TiSiO4 [Cmmm], ε_biax = -0.8% in the (010) plane by DFT (PBE) (remark: without LO-TO splitting) -> ω_max(Γ) 840 1/cm
CrB (chromium boride) [Cmcm], [010] axis strained uniaxially by -1% by r²SCAN+rVV10 -> DOS near EF (about ±0.2 eV) 0.605 states/eV per atom, average vF 3.599 10⁵ m/s, E_strain 1.505 meV/atom, tension-positive uniaxial stress -5.998 GPa
ordered InSe0.5S0.5, free-standing 2D crystal by DFT (LDA) (remark: doubtful) -> electron affinity χ 4.69 eV
Sr2HfNbO6 [I4/m] by DFT (PBE) -> ΔHf -3.18 eV per atom
Mg2RuMnO6 (magnesium ruthenium manganese oxide) [P21/c] by DFT (r2SCAN) -> magnetic moment per atom 0.10 μ_B/atom
ErNbO4 [I-4m2] by SevenNet-0 (machine-learned potential) (remark: without LO-TO splitting) -> ω_max(Γ) 677 1/cm
Pd3Pb2S2 [R-3m], +1% uniaxial strain along [11-20] by DFT (PBEsol) -> average lateral strain -0.350 %
CdMn3Rh8O16 (cadmium manganese rhodium oxide) [P-4m2] by DFT (r2SCAN) -> largest local magnetic moment (spin contribution) 4.440 μ_B
SnVS4 (tin vanadium sulfide), free-standing 2D crystal by DFT (PBE) -> theoretical energy band gap 0.00 eV
HgPbSSe [R3m] by revPBE (remark: doubtful: the gap is so narrow that the bands may be inverted) -> electron band mass 0.19 m_e
Zr-Al compound ZrAl8 [I4/mmm] by DFT (LDA) -> V/N 16.2 Å³ per atom
BaSrHfNbO6 [P42/mmc] by DFT (PBE) -> DOS near EF (about ±0.4 eV) 0.235 states/eV per atom, relative energy E_rel (reference: F-43m ordering) -1.951 meV/atom
B1 CdSe, [111] axis strained uniaxially by +2.4% by DFT (PBEsol) -> lowest zone-center optical phonon frequency (negative if imaginary) 99.03 1/cm
Al3PAs2 [Imm2] by DFT (PBE) -> lattice constant a 4.001 Å, lattice parameter b 11.99 Å, lattice parameter c 5.651 Å, density 3.206 g/cm^3, mean NN distance 2.419 Å, minimum first-shell distance around As 2.470 Å
Sn5Si3 [P-43m] by DFT (PBEsol) -> V/N 28.8 Å³ per atom
BiSbSTe2, free-standing 2D crystal by DFT (LDA) (remark: doubtful) -> VBM depth below vacuum 5.09 eV
tetragonal BaO2 by DFT (PBEsol) -> hole effective mass (harmonic mean over directions) 2.678 m_e
InAlPBi [Pmm2] by revPBE+D3(BJ) -> compression modulus 55 GPa
Sr2OI2 [Cmmm] by DFT (PBE) (remark: doubtful) -> hole effective mass (harmonic mean over directions) 0.569 m_e
ordered Ge0.25Si0.75O2 [Pmmm], [001] axis strained uniaxially by -1.5% by GW (G0W0@PBEsol) -> theoretical energy band gap 6.84 eV
MoSeTe, free-standing 2D crystal by DFT (PBE) (remark: doubtful) -> electron affinity χ 3.47 eV
ordered VSe0.5Te0.5 [C2/m] by DFT (PBEsol) -> ΔHf -0.33 eV per atom
Ba2PbSnO6 [P4/mmm], -1.5% uniaxial strain along [100] by MACE-MPA-0 (machine-learned potential) -> V/N 15.4 Å³ per atom
Ag by PET-OMat-S (machine-learned potential) -> V/N 17.9 Å³ per atom [lab value: volume 17.06 Å³/atom (diffraction)]